{"formula": "cubic BaZrO3", "sg": "Pm-3m", "case": "+1.5% shear strain between [110] and [001]", "xc": "HSE06", "computed VBM–CBM gap [eV]": 4.59, "experimental value": "unstrained BaZrO3 (Pm-3m): band gap = 5.02 eV (powder, diffuse reflectance)"}
{"formula": "RbSnAs", "sg": "P3m1", "xc": "vdW-DF", "directional harmonic mean hole mass ⟨1/mh*⟩⁻¹ [m₀]": 0.343}
{"formula": "Sn3Si4C3", "sg": "R3m", "case": "+3% biaxial strain in the (0001) plane", "xc": "r2SCAN", "remark": "doubtful", "electronic density of states near the Fermi level (within about 0.2 eV) [states/eV per atom]": 0.093, "E_strain [meV atom⁻¹]": 17.75}
{"formula": "InBN2", "sg": "P-4m2", "xc": "PBEsol", "remark": "doubtful", "mean clamped-ion dielectric constant": 8.510, "isotropic average of the lattice thermal conductivity tensor at 300 K [W/mK]": 38.43, "in-plane (⊥ c) lattice thermal conductivity at 300 K [W/mK]": 41.19, "Tr(κL)/3 at 300 K with zero isotopic mass variance [W/mK]": 38.76, "n∞ (orientational average)": 2.917}
{"formula": "TiNi2", "sg": "Fd-3m", "case": "+1.6% uniaxial strain along [001], other dimensions held", "xc": "r2SCAN", "mean nearest-neighbor separation [angstrom]": 2.486, "minimum first-shell distance around Ni [angstrom]": 2.350, "maximum distance from Ni to its first-shell neighbors [angstrom]": 2.369}
{"formula": "AuSnSb", "sg": "P3m1", "case": "at 1.5 GPa", "xc": "vdW-DF-cx", "remark": "without LO-TO splitting", "highest phonon wavenumber at q = 0 (without LO–TO splitting) [cm⁻¹]": 138}
{"formula": "MgCdZn4Se4STe", "sg": "P1", "xc": "PBEsol", "longitudinal sound velocity vl (polycrystalline) [km/s]": 4.180, "isotropic aggregate VS [km/s]": 2.097, "Debye temperature from elastic constants [K]": 242.1}
{"formula": "Ag7TaO6", "sg": "R3", "xc": "r2SCAN", "remark": "without LO-TO splitting", "highest phonon wavenumber at q = 0 (without LO–TO splitting) [cm⁻¹]": 716}